Formula  Symmetry  Method  Volume [Å³ per atom]  experimental value
EuMg5  C2/m  DFT-PBEsol  25  EuMg5 (P63/mmc): volume = 28.07 Å³/atom (diffraction)